Calculated properties

Formula & Space group & System & Method & Remark & Result & measured \\
\hline
C15 ZrCo2 & Fd-3m & Y substituting for Zr, 1 in 8 & HSE06 & doubtful: it includes the strain energy of another functional's geometry & substitution energy 0.6 eV & - \\
SnSb11 & #156 & - & revTPSS & - & density of electronic states g(E) within roughly 0.4 eV on either side of the Fermi level 0.268 states/eV per atom & - \\
Ba2VO4 & #69 & - & PBEsol+DMFT & - & calculated energy gap 0.0 eV & - \\
beta-PbO2 & - & Sr_Pb, site fraction 1/8 & r2SCAN & - & total spin moment m_s of the cell 2.074 μ_B; maximum atom-resolved spin moment 0.534 μ_B & - \\
CaAl2S4 & #97 & Ba_Ca, site fraction 1/4 & PBE0 & - & calculated largest energy gap near the Fermi level 5.319 eV; calculated HOMO-LUMO gap 5.319 eV & undoped CaAl2S4 (Fddd): band gap 4.83 eV (single crystal, 13 K, optical absorption) \\
Au3In2Sn(0 1 0) slab & #11 & film thickness 5.8 Å & MS-B86bl & - & density of electronic states g(E) within roughly 0.2 eV on either side of the Fermi level 0.380 states/eV per atom & - \\
MoRu7Co2 & Cm & neutral Ru vacancy (site 7 of 7), 30-atom cell & r2SCAN & - & average nearest-neighbor outward relaxation at the defect site -0.025 Å; displacement d_max of the most displaced host atom 0.109 Å & - \\
NbW4Mo & #38 & - & PBEsol & - & density of electronic states g(E) within roughly 0.4 eV on either side of the Fermi level 0.438 states/eV per atom & - \\
ordered Hf0.5Ti0.5Zn & #123 & Nb_Ti, site fraction 1/8 & r2SCAN & - & substitution energy 0.6 eV & - \\
Cd6SSe5(10-10) slab & #157 & film thickness 12.8 Å & HSE12s & - & conduction band minimum below the vacuum level 4.2 eV & - \\
LaRuCoB2 & #119 & La_i[0], 25-atom supercell & AM05 & - & density of electronic states g(E) within roughly 0.4 eV on either side of the Fermi level 0.470 states/eV per atom & - \\
Sr2ZnSbP & Ima2 & - & BEEF-vdW & doubtful: it includes the strain energy of another functional's geometry & ΔH_f -0.9 eV per atom & - \\
CaPS3 & R-3 & sheet, 2 layers & r2SCAN+D4 & - & calculated energy gap 3.2 eV & - \\
rock-salt PbS & - & Se_S, with 6.25% selenium & LDA & - & calculated HOMO-LUMO gap 0.000 eV & - \\
Ni3Si4(0 1 0) slab & #12 & film thickness 7.2 Å & LDA & - & density of electronic states g(E) within roughly 0.2 eV on either side of the Fermi level 0.515 states/eV per atom & - \\
Cu7Zn2 & P-62m & (10-10) surface, 6.0 Å film & r2SCAN & - & density of electronic states g(E) within roughly 0.2 eV on either side of the Fermi level 0.321 states/eV per atom & - \\
Fe2Al(1 1 0) slab & #141 & film thickness 5.0 Å & r2SCAN+rVV10 & doubtful: it includes the strain energy of another functional's geometry & γ_surf 2.5 J/m2 & - \\
FeCoPtNi(1 0 0) slab & #119 & film thickness 5.5 Å & HSE06 & doubtful: the cells may be in different spin or electronic states, so their differences needn't come from the stated change & density of electronic states g(E) within roughly 0.2 eV on either side of the Fermi level 0.272 states/eV per atom; spin polarization P close to the Fermi level -0.51 % & - \\
ZnV2O6 & #5 & - & DD-r2SCANH & doubtful: this method may have relaxed the cell to another structure than the given one & calculated largest energy gap near the Fermi level 4.948 eV; calculated HOMO-LUMO gap 4.948 eV & ZnV2O6 (C2/m): band gap 2.09 eV (powder, diffuse reflectance) \\
ScRuPtSn(1 0 0) slab & #119 & film thickness 10.7 Å & HISS & doubtful: it includes the strain energy of another functional's geometry & γ_surf 1.9 J/m2 & - \\
Ni2Au3CuSn6 & #164 & Cu_Au[0] (next to 1 Cu, 1 Ni and 6 Sn), 36-atom supercell & PBEsol & - & density of electronic states g(E) within roughly 0.4 eV on either side of the Fermi level 0.399 states/eV per atom & - \\
WVO4(0 1 0) slab & #31 & film thickness 9.4 Å & rev-vdW-DF2+U & - & work function Φ 5.9 eV & - \\
Y2CI2 & #164 & Va_C[0], 45-atom cell, chemical potentials of the pure elements & r2SCAN+D3(BJ) & doubtful & energy of formation 1.5 eV & - \\
EuGa2Al2(1 0 0) slab & #139 & film thickness 4.2 Å & r2SCAN & - & γ_surf 1.0 J/m2 & - \\